{"compound": "cubic Tl3TaSe4", "space_group": "#217", "method": "PBE", "lowest optical-branch frequency at the BZ center (negative for an imaginary mode) [cm⁻¹]": 13.99, "ε∞ (isotropic average)": 7.325, "direction-averaged n(0)": 2.707, "birefringence Δn (ne − no)": 0.000}
{"compound": "HfZrO4", "space_group": "P21/c", "method": "PBEsol", "shortest Zr nearest-neighbor distance [Å]": 2.094}
{"compound": "BN", "system": "sheet", "method": "r2SCAN+D3(BJ)", "mean in-plane stiffness (2D Young's modulus) [N/m]": 290.4}
{"compound": "tetragonal MnZn3", "space_group": "#123", "method": "PBEsol", "D(E) averaged from about 0.4 eV below to about 0.4 eV above EF [states/eV per atom]": 0.439, "maximum local spin moment [μ_B]": 2.870, "experiment": "MnZn3 (α): ordered moment 2.5 μB (for Mn, neutron diffraction)"}
{"compound": "tetragonal EuCo2C2", "space_group": "#140", "method": "PBE+U", "V/N [Å³/atom]": 15.6}
{"compound": "tetragonal PbZrO2Br2", "space_group": "#99", "method": "HSE06@PBE", "computed direct gap Eg,dir [eV]": 4.050}
{"compound": "tetragonal PbTiO3", "space_group": "#99", "system": "(110)-plane biaxial strain: -0.5%", "method": "PBEsol", "computed direct gap Eg,dir [eV]": 2.147}
{"compound": "monoclinic CoAuSb4", "space_group": "#12", "method": "MACE-MPA-0 (machine-learned potential)", "remark": "doubtful: it includes the strain energy of another functional's geometry", "formation energy from the elements [eV atom⁻¹]": 0.11}
{"compound": "trigonal Mg2ZnO3", "space_group": "#164", "method": "SevenNet-l3i5 (machine-learned potential)", "formation energy from the elements [eV atom⁻¹]": -2.23}
{"compound": "α-CsCl", "space_group": "Pm-3m", "system": "+0.5% biaxial strain in the (111) plane", "method": "PBEsol", "ε(0)": 8.6, "experiment": "unstrained CsCl (Pm-3m): static permittivity 7.2"}
{"compound": "tetragonal Pb2ZrTiO6", "space_group": "#107", "system": "(001)-plane biaxial strain: -1.6%", "method": "LDA", "remark": "doubtful", "average electron effective mass [m_0]": 0.79}
{"compound": "rhombohedral ordered SnSe0.5Te0.5", "space_group": "#166", "method": "PBEsol", "a-axis lattice constant [Å]": 4.332, "length of lattice vector c [Å]": 21.12, "density ρ [g/cm³]": 6.444, "mean nearest-neighbor separation [Å]": 3.025}
{"compound": "Pd2SeS3", "space_group": "Pc", "system": "+1.6% biaxial strain in the (001) plane", "method": "PBE", "D(E) averaged from about 0.4 eV below to about 0.4 eV above EF [states/eV per atom]": 0.182}
{"compound": "rhombohedral Co3NiSi4", "space_group": "#146", "system": "(0001)-plane biaxial strain: -3%", "method": "PBEsol", "D(E) averaged from about 0.2 eV below to about 0.2 eV above EF [states/eV per atom]": 0.401, "average in-plane normal stress (+ tensile, − compressive) [GPa]": -14.38}
{"compound": "rhombohedral CdZn6O7", "space_group": "#160", "system": "using the MgZn6O7 cell parameters", "method": "PBEsol", "mean nearest-neighbor separation [Å]": 1.949, "⟨dNN⟩ (Cd site, 4-fold coordination) [Å]": 2.128}
{"compound": "cubic ZrSiO4", "space_group": "#216", "method": "SCAN", "remark": "doubtful", "hole effective mass (harmonic mean over directions) [m_0]": 2.135}
{"compound": "monoclinic Bi2O3", "system": "(010)-plane biaxial strain: -3%", "method": "AM05", "hole effective mass (harmonic mean over directions) [m_0]": 1.198}
{"compound": "orthorhombic HfTa3Si4", "space_group": "#25", "method": "PBEsol", "density ρ [g/cm³]": 10.80, "mean nearest-neighbor separation [Å]": 2.666, "a-axis lattice constant [Å]": 3.218, "b [Å]": 8.130, "length of lattice vector c [Å]": 4.901, "⟨dNN⟩ (Hf site, 10-fold coordination) [Å]": 2.806}
{"compound": "orthorhombic SrSnZr2O6", "space_group": "#25", "method": "PBEsol", "density ρ [g/cm³]": 5.654, "mean nearest-neighbor separation [Å]": 2.126, "a-axis lattice constant [Å]": 4.074, "b [Å]": 8.237, "length of lattice vector c [Å]": 4.243, "⟨dNN⟩ (Sn site, 4-fold coordination) [Å]": 2.342}
{"compound": "orthorhombic MgZr2O5", "space_group": "#63", "system": "(001)-plane biaxial strain: -1.5%", "method": "PBEsol", "remark": "doubtful", "hole effective mass (harmonic mean over directions) [m_0]": 1.512}
{"compound": "orthorhombic GaTa", "space_group": "#65", "method": "PBE", "remark": "without LO-TO splitting", "highest Γ-point phonon frequency [cm⁻¹]": 227}
{"compound": "ScGaAl2N4", "space_group": "Pm", "method": "PBEsol", "K0 [GPa]": 180}
{"compound": "trigonal Cu2InAlO4", "space_group": "#164", "system": "using the Cu2GaAlO4 cell parameters", "method": "AM05", "computed electronic band gap [eV]": 0.95}
{"compound": "half-Heusler HfPtGe", "space_group": "F-43m", "method": "LDA", "lowest optical-branch frequency at the BZ center (negative for an imaginary mode) [cm⁻¹]": 177.1, "ε∞ (isotropic average)": 16.83, "direction-averaged n(0)": 4.103, "birefringence Δn (ne − no)": 0.000}
{"compound": "tetragonal Ga3NAs2", "space_group": "#119", "method": "r2SCAN", "Voigt–Reuss–Hill shear modulus [GPa]": 52.73, "E_VRH [GPa]": 133.1, "single-crystal elastic constant C11 [GPa]": 182.5, "single-crystal elastic constant C12 [GPa]": 39.01, "single-crystal elastic constant C13 [GPa]": 66.81, "single-crystal elastic constant C33 [GPa]": 132.9}
{"compound": "La2GeSiO7", "space_group": "Cm", "method": "SevenNet-0+D3(BJ) (machine-learned potential)", "V/N [Å³/atom]": 15.3}
{"compound": "tetragonal KIr4O8", "space_group": "#87", "system": "uniaxial [001] strain of +2%", "method": "PBE", "a-axis lattice constant [Å]": 10.02, "length of lattice vector c [Å]": 3.277, "density ρ [g/cm³]": 9.450, "mean nearest-neighbor separation [Å]": 2.078, "shortest Ir–neighbor distance in the first coordination shell [Å]": 1.970, "maximum first-shell bond length around iridium [Å]": 2.093, "experiment": "unstrained KIr4O8 (I4/m): a = 10.049, c = 3.15 Å (110 K, diffraction)"}
{"compound": "A-La2O3", "system": "(10-10)-plane biaxial strain: -0.75%", "method": "PBEsol", "length of lattice vector c [Å]": 5.991, "density ρ [g/cm³]": 6.832, "mean nearest-neighbor separation [Å]": 2.412, "shortest La–neighbor distance in the first coordination shell [Å]": 2.347, "maximum first-shell bond length around lanthanum [Å]": 2.728, "strain component in the direction normal to (10-10) [%]": 0.869, "experiment": "unstrained La2O3 (P-3m1): density 6500 kg/m³; unstrained La2O3 (hexagonal, P-3m1): a = 3.937, c = 6.13 Å"}
{"compound": "ordered W0.5Mo0.5Se2", "system": "two-dimensional crystal, uniaxial ε = +2.25% along the shortest lattice translation", "method": "PBEsol", "average electron effective mass [m_0]": 0.42}
{"compound": "In2GaBi3S9", "system": "two-dimensional crystal", "method": "PW91", "remark": "doubtful", "electron affinity (EA) [eV]": 5.03}
{"compound": "tetragonal WMoGe2Si2", "space_group": "#99", "system": "uniaxial [110] strain of +1%", "method": "PET-OMat-S (machine-learned potential)", "V/N [Å³/atom]": 14.6}
{"compound": "rhombohedral LaLuCO", "space_group": "#160", "system": "uniaxial [0001] strain of +1.5%", "method": "PBEsol", "a-axis lattice constant [Å]": 3.539, "length of lattice vector c [Å]": 17.86, "density ρ [g/cm³]": 8.790, "mean nearest-neighbor separation [Å]": 2.443, "shortest C–neighbor distance in the first coordination shell [Å]": 2.470, "maximum first-shell bond length around carbon [Å]": 2.515}